* zinc-blende GaP: DFT (r2SCAN) mean atomic volume 20.3 Å3/atom [expt.: volume 20.24 Å³/atom (diffraction)]
* intermetallic NbMo (space group No. 74): DFT (PBE) crystal density 9.315 g/cm³, mean distance to the closest neighbouring atom 2.765 Å, cell length a 3.226 Å, lattice constant b 4.539 Å, unit-cell parameter c 9.197 Å, ⟨d⟩ from the Nb site to its 8 NNs 2.813 Å
* Ta2Nb3C2N3 (space group No. 38): LAK density of electronic states g(E) within roughly 0.2 eV on either side of the Fermi level 0.492 states/eV per atom
* In4TeSeS2 (space group P3m1), P3m1 order with 12% unlike pairs: PBE+D3(BJ) (remark: doubtful: the gap is so narrow that the bands may be crossed or inverted) theoretical energy band gap 0.04 eV